Simulation summary

Q: What does HSE06 give for monoclinic NaTlCO₃ (C2/m)?
A: The calculated smallest valence-to-conduction band separation at the same k-point is 3.50 eV, the calculated band gap in the presence of spin-orbit coupling is 2.71 eV and the calculated direct gap E_g,dir with spin-orbit coupling included is 3.30 eV.

Q: What does HSE06 give for rhombohedral Ba₂La₄Ti₅O₁₈ (R3m)?
A: The calculated smallest valence-to-conduction band separation at the same k-point is 3.92 eV and the calculated band gap in the presence of spin-orbit coupling is 3.91 eV.

Q: What does GW (G₀W₀@HSE06) give for chalcopyrite CdSnAs₂?
A: The calculated smallest valence-to-conduction band separation at the same k-point is 0.31 eV, the quasiparticle residue at the top of the valence band is 0.74 and the QP renormalization factor Z_CBM is 0.76.
In experiments on CdSnAs2 (I-42d), the band gap is 0.26 eV (chalcopyrite, 0 K).

Q: What does HSE06 give for monoclinic Ca₃(PO₄)₂ (P2₁/c)?
A: The calculated smallest valence-to-conduction band separation at the same k-point is 6.36 eV and the calculated band gap in the presence of spin-orbit coupling is 6.36 eV.

Task: estimate the r²SCAN result for Tc4Si7 (P-4c2).
Answer: calculated smallest valence-to-conduction band separation at the same k-point 1.26 eV

Q: What does HSE06 give for cubic CaMnF₆ (Fm3̄m)?
A: The calculated smallest valence-to-conduction band separation at the same k-point is 5.50 eV.

Q: What does HSE06 give for tetragonal BaCaSi (P4/nmm)?
A: The calculated smallest valence-to-conduction band separation at the same k-point is 0.46 eV, the calculated band gap in the presence of spin-orbit coupling is 0.43 eV and the calculated direct gap E_g,dir with spin-orbit coupling included is 0.43 eV.

Q: What does HSE06 give for Ba2LaNbO6 (Pn-3)?
A: The calculated smallest valence-to-conduction band separation at the same k-point is 4.57 eV and the calculated band gap in the presence of spin-orbit coupling is 4.57 eV.

Q: What does HSE06 give for CaFeOSe (Cmc21)?
A: The calculated smallest valence-to-conduction band separation at the same k-point is 3.10 eV.
In experiments on it, the band gap is 2.11 eV (polar orthorhombic layered polymorph (Cmc21), powder, diffuse reflectance UV-visible spectroscopy).

Q: What does HSE06 give for C7H4FeN3O2S2 (P-1)?
A: The calculated smallest valence-to-conduction band separation at the same k-point is 3.29 eV.

Task: estimate the HSE06 result for monoclinic FeSbO₂Br (P2₁).
Answer: calculated smallest valence-to-conduction band separation at the same k-point 3.32 eV and calculated band gap in the presence of spin-orbit coupling 3.14 eV

Q: What does HSE06 give for rhombohedral MgAl₂Te₄ (R3̄m)?
A: The calculated smallest valence-to-conduction band separation at the same k-point is 1.46 eV, the calculated band gap in the presence of spin-orbit coupling is 1.15 eV and the calculated direct gap E_g,dir with spin-orbit coupling included is 1.17 eV.

Q: What does HSE06 give for rhombohedral Y₇CoI₁₂ (R3̄)?
A: The calculated smallest valence-to-conduction band separation at the same k-point is 0.69 eV, the calculated band gap in the presence of spin-orbit coupling is 0.66 eV and the calculated direct gap E_g,dir with spin-orbit coupling included is 0.68 eV.

Task: estimate the HSE06 result for monoclinic AgSnTeO₆ (C2/c).
Answer: calculated smallest valence-to-conduction band separation at the same k-point 1.98 eV and calculated band gap in the presence of spin-orbit coupling 1.88 eV

Q: What does r²SCAN give for orthorhombic MgMnHfS₄ (Imma)?
A: The calculated smallest valence-to-conduction band separation at the same k-point is 0.48 eV and the calculated band gap in the presence of spin-orbit coupling is 0.49 eV.

Q: What does HSE06 give for orthorhombic La₂NiScSe₅ (Cmc2₁)?
A: The calculated smallest valence-to-conduction band separation at the same k-point is 0.37 eV.